Simulation summary

With HSE06, we obtain for Ag3P11 (Cm, monoclinic) (3 GPa) a V/N of 19.6 Å³ per atom. When Ag3P11 (Cm) at ambient pressure is measured, the volume is 20.31 Å³/atom (diffraction).
With MACE-MPA-0+D3(BJ) (machine-learned potential), we obtain for Cd2Al2Te5 (P-3m1, trigonal) a V/N of 30.5 Å³ per atom.
With HISS, we obtain for CuAl2 (I4/mmm) a V/N of 14.5 Å³ per atom. Measurements on CuAl2 (I4/mcm) find a volume of 14.96 Å³/atom (diffraction).
With WC, we obtain for AlB2-type vanadium diboride (P6/mmm, hexagonal) ((0001) in-plane biaxial strain of -2.4%) a V/N of 7.5 Å³ per atom. Experiment gives unstrained VB2 (P6/mmm) a volume of 7.82 Å³/atom (diffraction).
Calculations on post-perovskite magnesium metagermanate (Cmcm, orthorhombic) with r2SCAN yield a V/N of 9.1 Å³ per atom. Experimentally, MgGeO3 (C2/c) has a volume of 10.88 Å³/atom (293 K, diffraction).
Calculations on TaRh (Pmma) with PET-OMAD-S (machine-learned potential) yield a V/N of 15.4 Å³ per atom.
With r²SCAN+rVV10, we obtain for Si4H8N2S2 (C2/c, monoclinic) ((100) in-plane biaxial strain of -2%) a V/N of 13.4 Å³ per atom.
Calculations on Hf3Zr2N4 (C2/m) (-2.4% biaxial strain in the (001) plane) with MACE-MPA-0 (machine-learned potential) yield a V/N of 12.8 Å³ per atom.
Calculations on triclinic CaGe2O5 with HSE06 yield a V/N of 11.4 Å³ per atom. In the lab, CaGe2O5 (P-1) shows a volume of 11.35 Å³/atom (diffraction).
With PBEsol, we obtain for Nb4GaC3 (P6_3/mmc, hexagonal) ((0001) in-plane biaxial strain of -0.8%) a V/N of 12.5 Å³ per atom.
Calculations on Sc4FeCo3 (P4/mmm) with rMS-RPBEl yield a V/N of 15.5 Å³ per atom.
With rMS-RPBEl, we obtain for YFeGa (P4/nmm) (+1% biaxial strain in the (110) plane) a V/N of 19.4 Å³ per atom.
With LDA, we obtain for Cs2InBiI6 (Fm-3m, cubic) ((111) in-plane biaxial strain of -1.5%) a V/N of 44.6 Å³ per atom.
With PBEsol, we obtain for ScTiRu (Pmmm) a V/N of 16.5 Å³ per atom.
With r²SCAN+D3(BJ), we obtain for C4H8Cl2N8Zn (P2_1/c, monoclinic) (1.5 GPa) a V/N of 10.5 Å³ per atom. When C4H8Cl2N8Zn (P21/c) at ambient pressure is measured, the volume is 12.12 Å³/atom (293 K, diffraction).
Calculations on double perovskite Ba2CdReO6 with MACE-MPA-0 (machine-learned potential) yield a V/N of 15.3 Å³ per atom.
With PET-MAD-S 1.6 (machine-learned potential), we obtain for Cu2AlGaSSe3 (P1, triclinic) a V/N of 20.9 Å³ per atom.
Calculations on ordered Sr0.5Ca0.5O (R-3m, rhombohedral) ((0001) in-plane biaxial strain of +2%) with r2SCAN yield a V/N of 16.0 Å³ per atom.
With MACE-MPA-0 (machine-learned potential), we obtain for Mo3Co4Ni5 (P4/mmm, tetragonal) a V/N of 11.8 Å³ per atom.
Calculations on HfFe4Cu (F-43m) with PET-OMat-S (machine-learned potential) yield a V/N of 12.9 Å³ per atom.
With r2SCAN, we obtain for In2GaAlAs4 (I-42m) a V/N of 25.5 Å³ per atom.
With PBEsol, we obtain for Nb8Mn (I4/mmm, tetragonal) a V/N of 16.7 Å³ per atom.
Calculations on Ba5Sr3Ca2Zn2 (I4mm, tetragonal) (I4mm atomic arrangement with 47% mixed pairs) with PBEsol yield a V/N of 44.6 Å³ per atom.
With BEEF-vdW, we obtain for NbCoNO (P4/nmm, tetragonal) a V/N of 9.6 Å³ per atom.